DFT results

1. In5N4P (I-4m2, tetragonal): MACE-MPA-0 (machine-learned potential) volume per atom 18 Å³ per atom
2. Ti3TaNb2GeSi2 (Ima2): DFT (PBEsol) volume per atom 16 Å³ per atom
3. NiAgCu2In2 (P3m1): BLYP volume per atom 17 Å³ per atom
4. VPd6In (P4/mmm), at 5 GPa: MACE-MPA-0 (machine-learned potential) volume per atom 15 Å³ per atom
5. NiAs-type ScTe (P63/mmc), -0.8% uniaxial strain along [11-20]: MS1 volume per atom 26 Å³ per atom
6. Al5CuAg2 (Cmmm, orthorhombic): DFT (PBEsol) volume per atom 16 Å³ per atom
7. Lu6O6SeS2 (P-31m, trigonal): r2SCAN-L volume per atom 16 Å³ per atom
8. Ni2Co3Rh (Amm2, orthorhombic): DFT (PBEsol) volume per atom 11 Å³ per atom
9. In2Ag4Ca3 (C2/m, monoclinic): SevenNet-l3i5 (machine-learned potential) volume per atom 25 Å³ per atom
10. GaMnGe (P4/nmm, tetragonal), biaxially strained by -2% in the (001) plane: SevenNet-l3i5 (machine-learned potential) volume per atom 15 Å³ per atom
11. Cu2In2Te3S (C2): PET-OMAD-S (machine-learned potential) volume per atom 27 Å³ per atom
12. In2O3 (Cmc2_1, orthorhombic), biaxially strained by -1.5% in the (001) plane: DFT (PBEsol) volume per atom 19 Å³ per atom [experiment: unstrained In2O3 (R-3c): volume 12.61 Å³/atom (diffraction)]
13. NbHfSr2Se6 (P4/mmm, tetragonal): DFT (PBEsol) volume per atom 26 Å³ per atom
14. GaNbZrC (P3m1, trigonal): DFT (r2SCAN) volume per atom 16 Å³ per atom
15. Cd2Zn2S2SeTe (C2, monoclinic): DFT (PBEsol) volume per atom 25 Å³ per atom
16. Bi2Hf5N3 (R-3m, rhombohedral): DFT (PBEsol) volume per atom 16 Å³ per atom
17. Ga2B2P3Sb (R3m): MACE-MPA-0 (machine-learned potential) volume per atom 18 Å³ per atom
18. C4O2Se4 (P2_1/c, monoclinic), biaxially strained by -0.75% in the (010) plane: HSE06+D3 volume per atom 20 Å³ per atom
19. In2HgCu2Se5 (Cm, monoclinic): SG4 volume per atom 25 Å³ per atom
20. RuScBa2O6 (Fm-3m, cubic): MACE-MPA-0 (machine-learned potential) (remark: not the ground state) volume per atom 14 Å³ per atom
21. In2AlMnCa (P4/mmm, tetragonal): DFT (r2SCAN) (remark: not the ground state; doubtful) volume per atom 23 Å³ per atom
22. PdIr2Zr (P4/mmm, tetragonal): DFT (r2SCAN) volume per atom 16 Å³ per atom
23. SnCoNa2Se4 (I-4, tetragonal): DFT (PBEsol) volume per atom 27 Å³ per atom
24. Ga4InPAs4 (R3m, rhombohedral), under 2 GPa pressure: DFT (r2SCAN) volume per atom 23 Å³ per atom
25. Sn3Rh6SrAs (P-6m2, hexagonal): DFT (PBEsol) volume per atom 17 Å³ per atom
26. Mo3Nb5 (P4/mmm, tetragonal), under 5 GPa pressure: DFT (r2SCAN) volume per atom 17 Å³ per atom
27. Hf3S4SeTe (P3m1, trigonal), biaxially strained by +1.6% in the (0001) plane: rev-vdW-DF2 volume per atom 24 Å³ per atom
28. P (Fmmm, orthorhombic), under 3 GPa pressure: r2SCAN+D3(BJ) volume per atom 14 Å³ per atom [experiment: P (Cmce) at ambient pressure: volume 19.03 Å³/atom (293 K, diffraction)]
29. TiN (Pm-3m, cubic): SCAN+rVV10 volume per atom 12 Å³ per atom [experiment: TiN (Fm-3m): volume 9.51 Å³/atom (diffraction)]
30. VSn2Al3Ca3O14 (P321, trigonal): DFT (PBEsol) volume per atom 12 Å³ per atom
31. C4H12F4O2Se2Sn2 (P-1, triclinic), +1.2% uniaxial deformation along [100]: HSE06+D3 volume per atom 12 Å³ per atom
32. Sn4GeSe5 (I4, tetragonal): PET-OMat-S (machine-learned potential) volume per atom 27 Å³ per atom